WMo2N3 (space group P-3m1)
functional: PET-OMAD-S (machine-learned potential)
remark: without LO-TO splitting
maximum zone-center phonon frequency (no LO-TO splitting): 630 cm-1

HgTe (space group P3221), -1% biaxial strain in the (0001) plane
functional: PET-OMat-S+D3(BJ) (machine-learned potential)
remark: without LO-TO splitting
maximum zone-center phonon frequency (no LO-TO splitting): 167 cm-1
experimental value: HgTe (zinc blende, F-43m): highest zone-centre phonon = 116 cm⁻¹ (film, 1.5 K, resonant Raman scattering)

TiW6 (space group Fmmm)
functional: EAM (force field)
remark: without LO-TO splitting
maximum zone-center phonon frequency (no LO-TO splitting): 272 cm-1

Al2Os (space group I4/mmm), biaxially strained by -1.6% in the (001) plane
functional: PBE
remark: without LO-TO splitting
maximum zone-center phonon frequency (no LO-TO splitting): 457 cm-1